MgSn3PbSe5 (Cm) by GGA-PBEsol -> volume per atom 25.8 A^3/atom
monoclinic BiBr₃ (P2₁/c), -1% uniaxial strain along [010] by rev-vdW-DF2 -> volume per atom 35.4 A^3/atom; vs measured: unstrained BiBr3 (C2/m): volume = 36.37 Å³/atom (diffraction)
trigonal Al₂Ca₂Te₅ (P3̄m1), +0.8% biaxial strain in the (0001) plane by r2SCAN+D3(BJ) -> volume per atom 33.0 A^3/atom
monoclinic Te₂O₂SeS (Pm) by SevenNet-l3i5+D3(BJ) (machine-learned potential) (remark: doubtful: it relaxed to a cell whose proportions differ from the given one's by over 8%) -> volume per atom 17.8 A^3/atom
orthorhombic In₄P₂BiSb (Pmm2) by r2SCAN meta-GGA -> volume per atom 30.9 A^3/atom
Ti6RuTeSe (P-62m) by GGA-PBEsol -> volume per atom 16.5 A^3/atom
stannite Cu2CdSiTe4 (I-42m), -2.4% biaxial strain in the (110) plane by GGA-PBEsol -> volume per atom 26.6 A^3/atom
FeNiAs (P-62m) by rSCAN (remark: doubtful) -> volume per atom 12.8 A^3/atom
Sn (Cmcm) by PET-MAD-S 1.6 (machine-learned potential) -> volume per atom 38.4 A^3/atom; vs measured: Sn (I41/amd): volume = 27.05 Å³/atom (diffraction)
rock-salt CdTe (Fm-3m), +0.75% biaxial strain in the (110) plane by SCAN -> volume per atom 28.1 A^3/atom; vs measured: unstrained CdTe (F-43m): volume = 34.01 Å³/atom (diffraction)
TiTaFeIr (F-43m) by r2SCAN+rVV10 -> volume per atom 14.8 A^3/atom
monoclinic ordered W₀.₂₅Mo₀.₇₅ (P2/m) by PET-OMat-S (machine-learned potential) -> volume per atom 15.9 A^3/atom
rhombohedral Mn₃Ta₂Ge (R3̄m), spins 120° order by AM05 -> volume per atom 13.2 A^3/atom
tetragonal AuMgBaSi₂ (I4̄m2) by r2SCAN-L -> volume per atom 22.0 A^3/atom
orthorhombic PdMn₅ (Pmmm) by GGA-PBEsol -> volume per atom 11.1 A^3/atom
V4C2GaSn (P-6m2) by MACE-MPA-0 (machine-learned potential) -> volume per atom 12.8 A^3/atom
Cd3SnPb2As3Sb3 (Cm) by SG4 -> volume per atom 31.6 A^3/atom
PtNiAl2 (Fm-3m) by r2SCAN meta-GGA -> volume per atom 13.1 A^3/atom
orthorhombic PbCsBr₃ (Cmcm), -1% uniaxial strain along [100] by r2SCAN meta-GGA -> volume per atom 38.7 A^3/atom; vs measured: unstrained PbCsBr3 (Pnma): volume = 39.83 Å³/atom (diffraction)
Ga2O3 (P63/mmc) by BEEF-vdW -> volume per atom 10.7 A^3/atom; vs measured: Ga2O3 (C2/m): volume = 10.44 Å³/atom (273 K, diffraction)
monoclinic Mg₂SbN₃ (C2/c) by GGA-PBEsol -> volume per atom 12.7 A^3/atom
monoclinic TiS₃ (P2₁/m) by DFT-LDA -> volume per atom 17.3 A^3/atom; vs measured: volume = 18.12 Å³/atom (293 K, diffraction)
Ga3B3N4As2 (Amm2) by SCAN+rVV10 -> volume per atom 14.0 A^3/atom
tetragonal Pd₉Co₂Mn (P4/mmm) by HSE03 -> volume per atom 14.8 A^3/atom
W3Pb (Pm-3n), +1% biaxial strain in the (111) plane by r2SCAN+rVV10 -> volume per atom 17.2 A^3/atom
triclinic ZrMgNa₂SeS₃ (P1) by r2SCAN meta-GGA -> volume per atom 20.8 A^3/atom
orthorhombic AgCoTa₂ (Pmm2) by GGA-PBEsol -> volume per atom 15.3 A^3/atom
tetragonal Mo₅Si₃, at 6 GPa by MACE-MPA-0 (machine-learned potential) -> volume per atom 14.0 A^3/atom; vs measured: Mo5Si3 (I4/mcm) at ambient pressure: volume = 14.17 Å³/atom (diffraction)
orthorhombic PtPd₃CoMo₅ (Pmm2) by r2SCAN meta-GGA -> volume per atom 14.7 A^3/atom
monoclinic ZnAg₂SiSe₂Te₂ (C2) by GGA-PBEsol -> volume per atom 26.1 A^3/atom
Nb2Se5 (Pmma) by r2SCAN meta-GGA -> volume per atom 26.3 A^3/atom
Mn3AuN (P-4m2), -3% biaxial strain in the (110) plane by GGA-PBEsol -> volume per atom 11.3 A^3/atom